Simulation summary

| Compound | Symmetry | System | Method | Volume [Å³ per atom] | lab value |
|---|---|---|---|---|---|
| InBAl$_{3}$Sb$_{5}$ | Imm2, No. 44 | - | GGA-PBEsol | 27.7 | - |
| CaZn$_{4}$Se$_{5}$ | I-4m2, No. 119 | - | LDA | 23.7 | - |
| NaIrTe$_{2}$ | P6$_{3}$/mmc, No. 194 | (0001)-plane biaxial strain: +0.75% | LDA | 25.2 | - |
| BaSr$_{2}$Al$_{3}$Sn$_{3}$H$_{3}$ | R3, No. 146 | - | GGA-PBEsol | 22.1 | - |
| CsKPdH2 | I4mm | - | GGA-PBEsol | 23.1 | - |
| Ca$_{4}$NAsTe | Cmcm, No. 63 | - | r2SCAN+rVV10 | 24.3 | - |
| NaAsS2 | Pm | - | WC | 21.9 | NaAsS2 (P21/c): volume = 23.00 Å³/atom (diffraction) |
| Cu$_{2}$HgIn$_{2}$S$_{5}$ | Cm, No. 8 | - | GGA-PBEsol | 21.6 | - |
| HfTi$_{2}$S$_{3}$Se$_{3}$ | P3m1, No. 156 | - | r2SCAN+D3(BJ) | 21.6 | - |
| Sr$_{3}$MgIn$_{2}$ | P4/mmm, No. 123 | - | GGA-PBEsol | 33.1 | - |
| Cu$_{2}$GaBS$_{4}$ | I-4, No. 82 | +4.5% axial strain in the [100] direction | rev-vdW-DF2 | 16.6 | - |
| CuZn3Te4 | P-43m | +1% biaxial strain in the (110) plane | HSE06 | 28.2 | - |
| Ir$_{2}$AuZn$_{3}$ | P4/mmm, No. 123 | - | rSCAN | 14.2 | - |
| Cd3ZnS2Se2 | R3m | - | LDA | 24.2 | - |
| Y$_{2}$TiNbSi$_{2}$ | P-4m2, No. 115 | - | PET-OMat-S (machine-learned potential) | 20.7 | - |
| MnHgSe2 | R-3m | - | LDA | 20.7 | - |